Simulation summary

Calculations on SrPdSi3 (space group I4mm, no. 107) with r²SCAN yield a resistivity at 300 K of 22.5 μΩ cm. Calculations on ScNi2Al5 (space group I4/mmm, no. 139) with GGA-PBEsol yield a resistivity at 300 K of 10.3 μΩ cm. With GGA-PBEsol, we obtain for PdPtSn2 (space group P-3m1, no. 164) a resistivity at 300 K of 8.6 μΩ cm. Calculations on Li2PbSn (space group I4/mmm, no. 139) with r²SCAN yield a resistivity at 300 K of 9.9 μΩ cm. Calculations on Sc2SnTe (space group P-6m2, no. 187) with r²SCAN yield a resistivity at 300 K of 32.2 μΩ cm. Calculations on Mg3Sb (space group Pm-3m, no. 221) with r²SCAN yield a resistivity at 300 K of 8.7 μΩ cm. With r²SCAN, we obtain for CaNi3Ga2 (space group P6/mmm, no. 191) a resistivity at 300 K of 11.0 μΩ cm. Calculations on LiIrPtIn4 (space group P4/mmm, no. 123) with GGA-PBEsol yield a resistivity at 300 K of 9.3 μΩ cm. Calculations on BaRhIrP2 (space group I-4m2, no. 119) with r²SCAN yield a resistivity at 300 K of 34.7 μΩ cm. With GGA-PBEsol, we obtain for SrPt3P (space group P4mm, no. 99) a resistivity at 300 K of 33.2 μΩ cm. Calculations on Hf3HgB4 (space group P-6m2) with r²SCAN yield a resistivity at 300 K of 10.2 μΩ cm. Calculations on niobium germanium carbide MAX phase with GGA-PBEsol yield a resistivity at 300 K of 18.9 μΩ cm. With GGA-PBEsol, we obtain for NaPd3HgS2 (space group R-3m) a resistivity at 300 K of 10.8 μΩ cm. With r²SCAN, we obtain for ZrGa3 (space group Pm-3m, no. 221) a resistivity at 300 K of 13.8 μΩ cm. Calculations on RhBe2 (space group I4/mmm, no. 139) with GGA-PBEsol yield a resistivity at 300 K of 9.7 μΩ cm. With r²SCAN, we obtain for ZrGeTe (space group P4/nmm, no. 129) a resistivity at 300 K of 20.3 μΩ cm. Experimentally, it has a resistivity of 50 μΩ cm (tetragonal ZrSiS-type (PbFCl-type), single crystal, in the basal plane, 300 K, four-point ac resistivity). With GGA-PBEsol, we obtain for B2 CoAl (space group Pm-3m) a resistivity at 300 K of 3.8 μΩ cm. Measurements on CoAl (Pm-3m) find a resistivity of 14 μΩ cm (295 K). Calculations on NiAs-type scandium monotelluride with r²SCAN yield a resistivity at 300 K of 43.8 μΩ cm. With r²SCAN, we obtain for Li5VB4 (space group R-3m) a resistivity at 300 K of 11.6 μΩ cm. Calculations on thorium hexaboride (space group Pm-3m, no. 221) with GGA-PBEsol yield a resistivity at 300 K of 5.8 μΩ cm. Calculations on ZrZnGaAl (space group Pmmm, no. 47) with r²SCAN yield a resistivity at 300 K of 7.1 μΩ cm. Calculations on Hf3TiSn2B4 (space group P3m1) with r²SCAN yield a resistivity at 300 K of 9.4 μΩ cm. Calculations on BaInSn (space group P63mc, no. 186) with r²SCAN yield a resistivity at 300 K of 67.3 μΩ cm. With r²SCAN, we obtain for AlB2-type YB2 (space group P6/mmm) a resistivity at 300 K of 14.6 μΩ cm. Measurements on it find a resistivity of 39 μΩ cm (300 K).